Benchmark for orthorhombic SiS2 (Ibam)

Density. In the lab it is 2020 kg/m³, or 2.02 g/cm³ (298 K), 2.04 g/cm³ (orthorhombic) and 2 g/cm³. Calculations give 1.958 g/cm³ with HSE06+D3, 2.1 g/cm³ with vdW-DF-cx, 2.1 g/cm³ with r²SCAN+rVV10, 2.156 g/cm³ with PBE+D3(BJ), 1.92 g/cm³ with DFT-r2SCAN, 2.07 g/cm³ with r²SCAN+D4, 2.114 g/cm³ with r²SCAN+D3(BJ), 2.1 g/cm³ with r²SCAN+D3 and 2.11 g/cm³ with rev-vdW-DF2.

Volume. Measurements give 24.65 Å³/atom (diffraction) and 24.96 Å³/atom (diffraction). Calculations give 31.77 Å³/atom with DFT-HSE06, 22.53 Å³/atom with DFT (LDA), 24.26 Å³/atom with vdW-DF-cx, 29.44 Å³/atom with MACE-MPA-0 (a learned potential that was trained on PBE), at its own relaxed structure and not DFT's, 22.24 Å³/atom with PBEsol+D3, 25.21 Å³/atom with OFR2, 24.54 Å³/atom with PBE+D3, 26.55 Å³/atom with DFT-r2SCAN, 26.54 Å³/atom with PET-OMATPES (a learned potential that was trained on r²SCAN), at its own relaxed structure and not DFT's, 24.33 Å³/atom with r²SCAN+rVV10, 33.02 Å³/atom with DFT-PBE, 28 Å³/atom with BEEF-vdW, 31.9 Å³/atom with PBE0 and 26.15 Å³/atom with DFT-PBEsol.

Highest zone-center phonon (calculated without LO-TO splitting). Measurements give 630 cm⁻¹ (bulk chain structure of edge-sharing tetrahedra, Raman). Calculations give 589.2 cm⁻¹ with rVV10, 621.7 cm⁻¹ with DFT (LDA), 594.4 cm⁻¹ with optPBE-vdW, 622.5 cm⁻¹ with r²SCAN+rVV10, 625.5 cm⁻¹ with r²SCAN+D4, 614.9 cm⁻¹ with PET-OMAD-S+D3(BJ) (machine-learned potential), 636.9 cm⁻¹ with HSE06+D3, 600.1 cm⁻¹ with rev-vdW-DF2, 625.8 cm⁻¹ with PET-MAD-S 1.6+D3(BJ) (machine-learned potential), 611.5 cm⁻¹ with PBE+D3(BJ), 595.4 cm⁻¹ with optB88-vdW and 625.8 cm⁻¹ with r²SCAN+D3(BJ).

Cohesive energy. In the lab it is 4.21 eV per atom (heats of formation). Calculations give 4.37 eV/atom with AFQMC, on the r²SCAN+rVV10 structure, 4.34 eV/atom with diffusion Monte Carlo, on the r²SCAN+rVV10 structure, 4.369 eV/atom with AFQMC, 4.09 eV/atom with RPA, on the r²SCAN+rVV10 structure, 4.4 eV/atom with r²SCAN+rVV10, 4.09 eV/atom with the RPA on formation and cohesion (on r²SCAN's orbitals), 4.28 eV/atom with diffusion Monte Carlo on cohesion (with LDA's fixed nodes) and 4.28 eV/atom with DFT-r2SCAN.

Formation energy. In the lab it is -250 kJ/mol, or -0.88 eV/atom (formation enthalpy, 298 K, thermochemical tables) and -250.6 kJ/mol, or -0.8658 eV/atom (formation enthalpy, 298 K). Calculations give -0.78 eV/atom with the RPA on formation and cohesion (on r²SCAN's orbitals), -0.682 eV/atom with DFT-PBE, -0.869 eV/atom with RPA@r²SCAN, -0.648 eV/atom with vdW-DF2, -0.759 eV/atom with DFT-r2SCAN, -0.737 eV/atom with HSE06+D3, -0.748 eV/atom with MACE-MPA-0+D3(BJ) (machine-learned potential), -0.654 eV/atom with vdW-DF3-opt2, -0.834 eV/atom with PBEsol+D3, -0.761 eV/atom with DFT-HSE06, -0.665 eV/atom with DFT-PBEsol, -0.734 eV/atom with PBE+D3, -0.765 eV/atom with PBE0 and -0.748 eV/atom with DFT (LDA).